At the DFT-r2SCAN level, Y2PdCuGa4 (space group Amm2) shows a superconducting critical temperature Tc at μ* = 0.10 of 0.00 K and a superconducting critical temperature Tc at μ* = 0.16 of 0.00 K.
According to HSE06+SOC, Ge2AsS2 (space group C2/m) has a σ/τ (undoped, best-conducting axis, 300 K) of 250 ×10¹⁸ per Ω m s, a σ/τ (undoped, best-conducting axis, 600 K) of 250 ×10¹⁸ per Ω m s, a σ/τ (undoped, best-conducting axis, 900 K) of 240 ×10¹⁸ per Ω m s, an undoped electrical conductivity normalised by relaxation time τ (second principal axis, 300 K) of 150 ×10¹⁸ per Ω m s, an undoped electrical conductivity normalised by relaxation time τ (second principal axis, 600 K) of 150 ×10¹⁸ per Ω m s and an undoped electrical conductivity normalised by relaxation time τ (second principal axis, 900 K) of 150 ×10¹⁸ per Ω m s.
At the r2SCAN+SOC level, p-type carriers in SnHgAg2TeS3 (space group Cm) (remark: The undoped crystal's own electrons and holes change the coefficient by 10 μV/K or more up to 10¹⁹ per cm³ at 300 K, up to 10²⁰ at 600 K and up to 10²⁰ at 900 K, and the second set's often at heavier doping and lower temperature too. Those values, of which some even have their sign reversed, hang on the gap, and on giving electrons and holes the same relaxation time. r2SCAN usually makes a gap too narrow. HSE06 gives these bands a gap of 0.66 eV) shows a (S²σ/τ)_max at T = 300 K of 16 ×10¹⁰ W/(m K² s), a (S²σ/τ)_max at T = 600 K of 32 ×10¹⁰ W/(m K² s) and a (S²σ/τ)_max at T = 900 K of 43 ×10¹⁰ W/(m K² s).
According to r2SCAN+SOC, n-type conduction in calcium copper nitride (CaCuN) (space group P42/mmc) (remark: The undoped crystal's own electrons and holes change the coefficient by 10 μV/K or more up to 10¹⁹ per cm³ at 600 K and up to 10²⁰ at 900 K, and the second set's often at heavier doping and lower temperature too. Those values hang on the gap, and on giving electrons and holes the same relaxation time. r2SCAN usually makes a gap too narrow. HSE06 gives these bands a gap of 1.36 eV) has a (S²σ/τ)_max at T = 300 K of 17 ×10¹⁰ W/(m K² s), a (S²σ/τ)_max at T = 600 K of 35 ×10¹⁰ W/(m K² s) and a (S²σ/τ)_max at T = 900 K of 52 ×10¹⁰ W/(m K² s).
According to r2SCAN+rVV10, ZrSeS (space group P3m1) (at 300 K) has a lattice component of thermal conductivity (κl) of 9.4 W/(m K), a lattice thermal conductivity without isotope scattering of 9.6 W/(m K), a lattice thermal conductivity of a polycrystal with 100 nm grains of 5.2 W/(m K), a lattice thermal diffusivity of 5.9 mm²/s, a CV/V of 1.59 MJ/(m³ K) and a specific-heat-weighted anharmonic phonon linewidth in percent of frequency of 2.4.
At the DFT-r2SCAN level, HgCu2GeSeS3 (space group Cm) shows an rms displacement of Ge along the a axis at 298 K of 0.089 angstrom, an rms displacement u_rms of Ge along [010] at T = 298 K of 0.093 angstrom, a root-mean-square displacement of germanium along the c axis at 298 K of 0.091 angstrom, an rms displacement of Se along the a axis at 298 K of 0.096 angstrom, an rms displacement u_rms of Se along [010] at T = 298 K of 0.107 angstrom and a root-mean-square displacement of selenium along the c axis at 298 K of 0.109 angstrom.
According to r2SCAN and HSE06, barium copper uranium oxide (Ba2CuUO6) (space group I4/mmm) (remark: has imaginary modes) has an electronic part of the relative permittivity (εel) of 4.41, an optical index n of 2.10, a birefringence Δn of 0.093, a below-bandgap Fresnel reflectance of 0.126, an electronic contribution to the polarizability of 18.9 Å³ per formula unit and a highest longitudinal-optic (LO) polar mode frequency of 702 1/cm.
According to r2SCAN and r2SCAN+rVV10, tetragonal AuCsI3 perovskite has an electronic part of the relative permittivity (εel) of 11.8, a lattice contribution to the static dielectric constant of 4.17, an optical index n of 3.44, a birefringence Δn of 1.680, a below-bandgap Fresnel reflectance of 0.302 and an electronic contribution to the polarizability of 37.8 Å³ per formula unit.
According to r2SCAN+SOC, TbSF (space group P4/nmm) has an intrinsic carrier conc. (T = 900 K) of 2.7e+15 cm^-3.
According to r2SCAN+U, copper nickel vanadium oxide (CuNiV4O12) (space group C2) (at 300 kelvin) has a lattice component of thermal conductivity (κl) of 2.3 W/(m K), a lattice thermal conductivity without isotope scattering of 2.3 W/(m K), a lattice thermal conductivity of a polycrystal with 100 nm grains of 2.0 W/(m K), a lattice thermal diffusivity of 0.99 mm²/s, a CV/V of 2.33 MJ/(m³ K) and a specific-heat-weighted anharmonic phonon linewidth in percent of frequency of 4.1.
According to DFT-r2SCAN, NaCl-type erbium arsenide has an atomic volume of 23.7 Å³ per atom. When ErAs (Fm-3m) is measured, the volume is 23.54 Å³/atom (diffraction).
At the r2SCAN+rVV10 level, InSiTe3 (space group C2/m) (at 600 kelvin) shows a 100 × F_cubic/F_harmonic at classical thermal displacements of 26, a four-phonon percentage of the total scattering rate of heat-carrying phonons of 12 and a 100 × κC/(κP + κC) of 11.
According to DFT-HSE06, TlSrPS4 (space group Pnma) has an electronic part of the relative permittivity (εel) of 4.88, an optical index n of 2.21, a birefringence Δn of 0.102, a below-bandgap Fresnel reflectance of 0.142 and an electronic contribution to the polarizability of 23.9 Å³ per formula unit.
At the r2SCAN+U level, magnesium manganese hafnium oxide (Mg2MnHfO6) (space group R3) shows a highest lattice vibrational frequency of 774 1/cm, a highest longitudinal-optic mode frequency at the Brillouin zone centre of 759 1/cm, a first moment of the normalized phonon density of states of 390 1/cm, a Debye temperature from the mean phonon frequency of 749 K, a width of the largest phonon bandgap of 86 1/cm and a ZPVE of 72.6 meV atom⁻¹.
According to DFT-r2SCAN, cerium hafnium oxide (CeHf3O8) (space group P1) has an atomic volume of 11.8 Å³ per atom.
According to DFT-r2SCAN, Ni2Ti2GeSb (space group I-42d) (at 300 kelvin) has a frequency at which the normalised accumulated lattice thermal conductivity reaches 50% of 74 1/cm and a frequency at which the normalised accumulated lattice thermal conductivity reaches 90% of 156 1/cm.